Calculated properties

Task: estimate the PBE+D3(BJ) result for PbSiCl₆ (C2, #5).
Answer: electron band mass 1.66 m₀

Task: estimate the DFT-PBE result for AsNi₂SbO₆ (R3m, #160) (constrained to the AsMn₂SbO₆ lattice).
Answer: computed energy band gap 0.00 eV

Task: estimate the DFT-PBE result for CoNa₅SO₂ (P4/mmm, #123) (-1.5% biaxial strain parallel to (001)).
Answer: magnetic moment 0.22 μB per atom

Q: What does PBE+U give for Ge2VO4 (P42/mbc)?
A: The volume is 14.0 Å³ per atom.

Q: What does DFT-r2SCAN give for Cd3SiGe2N6 (C2/m)?
A: The calculated density is 7.692 g/cm³, the mean nearest-neighbour distance is 2.084 Å, the a-axis length is 5.192 Å, the cell length b is 8.994 Å, the lattice parameter c is 5.764 Å and the conventional-cell β is 107.5 °.

Task: estimate the DFT-PBE result for TaHf2C3 (Immm).
Answer: calculated density 13.20 g/cm³, mean nearest-neighbour distance 2.276 Å, a-axis length 3.240 Å, cell length b 4.579 Å, lattice parameter c 9.732 Å and ⟨d⟩ from the Hf site to its 6 NNs 2.302 Å

Q: What does DFT-r2SCAN give for Sn₂HfBa₃S₉ (Cmmm, #65) (remark: doubtful)?
A: The average DOS within approximately ±0.4 eV of the Fermi level is 0.199 states/eV per atom.

Task: estimate the DFT-PBEsol result for MnIr (Pm-3m, #221).
Answer: calculated density 15.17 g/cm³, mean nearest-neighbour distance 2.600 Å, a-axis length 3.002 Å and ⟨d⟩ from the Mn site to its 8 NNs 2.600 Å

Q: What does MACE-MPA-0 (machine-learned potential) give for stannite SnMnCu₂S₄ (+0.75% biaxial strain parallel to (001))?
A: The energy relative to the unstrained structure is 0.450 meV/atom and the average in-plane normal stress (+ tensile, − compressive) is 0.463 GPa.

Task: estimate the DFT-PBE result for CoMnMg₂ (P6₃cm, #185).
Answer: volume 16.1 Å³ per atom

Task: estimate the PET-OMAD-S (machine-learned potential) result for GeSSe (Cc, #9) (-3% [001] uniaxial strain, lateral dimensions fixed).
Answer: energy relative to the unstrained structure 3.940 meV/atom and σ_uniaxial (tensile > 0) -1.736 GPa

Task: estimate the BLYP result for ScCuNF (P3m1, #156) (remark: without LO-TO splitting).
Answer: ω_max(Γ) 577 cm-1

Task: estimate the DFT-r2SCAN result for Bi₂Mn₃O₈ (Cmce, #64).
Answer: largest local spin magnetic moment μ_spin 3.720 μ_B

Task: estimate the DFT-PBE result for AlNiPtAs (Pmn2₁, #31) (+0.75% biaxial strain parallel to (001)).
Answer: volume 15.3 Å³ per atom

Q: What does DFT-PBEsol give for ZnTeO₄ (F-43m, #216)?
A: The a-axis length is 8.576 Å, the calculated density is 2.706 g/cm³ and the mean nearest-neighbour distance is 1.829 Å.

Q: What does DFT-PBEsol give for HfZrO4 (P-4m2) (+3% uniaxial strain along [001])?
A: The electron band mass is 0.98 m₀.

Task: estimate the DFT-r2SCAN result for Bi₄MoFeCa₂ (P-4m2, #115) (P = 6 GPa).
Answer: average DOS within approximately ±0.2 eV of the Fermi level 0.453 states/eV per atom, spin polarization near EF -10.15 % and largest local spin magnetic moment μ_spin 2.750 μ_B

Q: What does PET-MAD-S 1.6 (machine-learned potential) give for AlIn₃PAs₃ (P3m1, #156)?
A: The lowest optical phonon frequency at Γ (imaginary shown as negative) is 41.32 cm-1.

Q: What does DFT-PBE give for ordered Sc₀.₅In₀.₅N (R-3m, #166) (-1% biaxial strain parallel to (0001))?
A: The energy relative to the unstrained structure is 3.425 meV/atom and the average in-plane normal stress (+ tensile, − compressive) is -4.294 GPa.

Task: estimate the DFT (LDA) result for V₄Mn₃PbO₁₂ (Im-3, #204).
Answer: magnetic moment 0.92 μB per atom

Task: estimate the DFT-PBEsol result for HfAl₂SrO₆ (R32, #155) (P = 4.5 GPa).
Answer: volume 9.9 Å³ per atom

Task: estimate the DFT (LDA) result for Cd2Sb2Te5 (P-3m1) (+2.25% uniaxial strain along [11-20]).
Answer: energy relative to the unstrained structure 2.196 meV/atom and σ_uniaxial (tensile > 0) 1.167 GPa

Q: What does SCAN give for SnZnS₂ (P4mm, #99) (constrained to the CdSnS₂ lattice)?
A: The average DOS within approximately ±0.2 eV of the Fermi level is 0.157 states/eV per atom and the average electron speed at the Fermi level is 3.839 10⁵ m/s.

Q: What does DFT-PBEsol give for rock-salt PbTe (-1% biaxial strain parallel to (001)) (remark: without LO-TO splitting)?
A: The ω_max(Γ) is 56 cm-1.
Measurements on unstrained PbTe (Fm-3m) find a highest zone-centre phonon of 31.7 cm⁻¹ (a transverse optical mode, at 300 K).

Q: What does DFT-PBE give for Ni₆ScAsP₃ (P-6m2, #187) (+2.4% [0001] uniaxial strain)?
A: The volume is 12.7 Å³ per atom.

Task: estimate the DFT-PBEsol result for AlGaAsSb (R3m, #160) (+0.8% biaxial strain parallel to (0001)).
Answer: a-axis length 4.222 Å, lattice parameter c 20.44 Å, calculated density 4.632 g/cm³, mean nearest-neighbour distance 2.523 Å, minimum first-shell distance around Ga 2.548 Å and longest center-to-vertex distance in the Ga coordination polyhedron 2.646 Å

Q: What does DFT-PBE give for ZrC₂O₆ (C222, #21)?
A: The volume is 12.7 Å³ per atom.

Task: estimate the DFT-PBE result for a sheet of MoS2 (+3% uniaxial strain along a shortest lattice vector).
Answer: directionally averaged hole effective mass (harmonic mean) 2.405 m₀, energy relative to the unstrained structure 8.910 meV/atom and uniaxial membrane stress (negative in compression) 3.260 N/m

Q: What does PBE+D3(BJ)+U give for wurtzite-derived ZnSiN₂ (+0.5% biaxial strain parallel to (001))?
A: The directionally averaged hole effective mass (harmonic mean) is 1.203 m₀, the energy relative to the unstrained structure is 0.661 meV/atom and the average in-plane normal stress (+ tensile, − compressive) is 2.306 GPa.

Q: What does DFT-PBEsol give for ordered Mg₀.₅Zn₀.₅O (P3m1, #156) (+1% biaxial strain parallel to (0001))?
A: The computed energy band gap is 1.63 eV.
Measurements on Mg0.5Zn0.5O (alloy) find a band gap of 4.5 eV (film, metastable solid solution).

Q: What does WC give for Rh?
A: The elastic stiffness constant C44 is 204.9 GPa.
As measured, Rh (Fm-3m) has a C44 of 184 GPa (fcc, 300 K).

Task: estimate the DFT (LDA) result for TaTi2SnSe8 (P2/m) (+1.12% shear strain between [100] and [010]).
Answer: average DOS within approximately ±0.4 eV of the Fermi level 0.386 states/eV per atom